[r²SCAN+D4] hexagonal Na3Bi (P63/mmc), neutral Bi vacancy, 24-atom cell, Bi-rich (remark: doubtful: it includes the strain energy of another functional's geometry): defect formation energy = 1.85 eV
[PET-OMat-S (machine-learned potential)] MgZn3Se4 (Pm-3m): shear modulus (Hill average) = 36.87 GPa, Young's modulus (Hill average) = 94.56 GPa, highest zone-centre vibration of the computed cell = 221.2 cm⁻¹, Poisson's ratio (Hill average) = 0.282, longitudinal speed of sound in a polycrystal = 4.651 km/s, transverse speed of sound in a polycrystal = 2.561 km/s
[PBEsol] (001) Ruddlesden-Popper barium orthoplumbate surface (I4/mmm, tetragonal), slab thickness = 6.6 Å: electron affinity = 2.20 eV
[r2SCAN] (010) Sc2TiSiO7 surface (Cm, monoclinic), slab thickness = 8.7 Å: ionization energy = 6.60 eV
[PBE] (110) beta-nickel monoaluminide surface, slab thickness = 8.2 Å: work function = 4.77 eV; vs experiment: work function = 4.8 eV (single crystal, (110) face)
[PET-OMat-S (machine-learned potential)] PtNiSi2 (Pmc21): volume = 13.7 Å³/atom
[GLLB-SC] Hf2GeN4 (Imma, orthorhombic): calculated band gap = 2.40 eV
[revTPSS] SnSi9 (Cm, monoclinic), neutral vacancy on the silicon sublattice (site 5 of 9), periodic cell with 30 atoms (remark: doubtful: the moment doesn't fit the electron count, so bands are partly filled on this k-mesh): calculated gap between filled and empty levels = 0.000 eV
[LDA] ZrSnS2Se2 (P2/m), sheet, 1 layer: work function = 6.31 eV
[LDA] InGaN2 (P3m1, trigonal), neutral indium-on-gallium antisite defect, 36-site supercell, all Δμ = 0 relative to the elemental phases: defect formation energy = 0.96 eV
[MACE-MPA-0 (machine-learned potential)] (11-20) SiWN2 surface (P3m1, trigonal), slab thickness = 4.3 Å: surface energy = 1.94 J/m2
[HSE06] arsenic triiodide (AsI3), two-dimensional (2D) nanosheet: calculated widest gap near the Fermi level = 2.887 eV, calculated gap between filled and empty levels = 2.887 eV
[PBE] Ag2Cu3Cl4Br (R3m), (11-20) surface, 5.9 Å film: ionization energy = 5.52 eV
[r2SCAN] (100) SrSnP surface (P4/nmm, tetragonal), slab thickness = 10.8 Å: work function = 3.57 eV
[PBEsol] (110) PdNiGeSi surface (Pmm2, orthorhombic), slab thickness = 9.4 Å: density of states within about 0.2 eV of the Fermi level = 0.285 states/eV per atom
[LDA] TiS2 (P-3m1), sheet, 5 layers: cleavage energy = 0.40 J/m2
[rev-vdW-DF2] CdCl2-type CoCl2 (R-3m), sheet, 1 layer: cleavage energy = 0.24 J/m2
[LDA] Bi2InSbS2Te4 (Pm, monoclinic), two-dimensional (2D) nanosheet, 1L: hole mass (harmonic mean over directions) = 0.639 m_e
[PBEsol+D3(BJ)] Mg4SnSi3N8 (C2, monoclinic), aluminum incorporated on the silicon sublattice (site 2 of 2), 1 of 6 replaced: calculated widest gap near the Fermi level = 2.745 eV, calculated gap between filled and empty levels = 0.000 eV
[optB88-vdW] antimony trisulfide (Sb2S3) (R-3m, rhombohedral), two-dimensional (2D) nanosheet, 3 ML: electron affinity = 5.34 eV
[PBEsol] TaNb2CN2 (P-6m2, hexagonal), neutral vacancy on the niobium sublattice, +1.5% biaxial epitaxial strain on (0001) (ordered-phase indexing), 24-atom simulation cell: density of states within about 0.4 eV of the Fermi level = 0.330 states/eV per atom
[PBEsol+SOC] Sc3Al, slab model of the (111) surface, approximately 10 Å thick: density of states within about 0.2 eV of the Fermi level = 1.544 states/eV per atom
[LDA] Co3NiSi8 (I4/mmm, tetragonal), neutral nickel interstitial, 24-site supercell, all Δμ = 0 relative to the elemental phases: defect formation energy = -0.01 eV
[PBE+D3(BJ)] Td-tungsten ditelluride: density of states within about 0.4 eV of the Fermi level = 0.288 states/eV per atom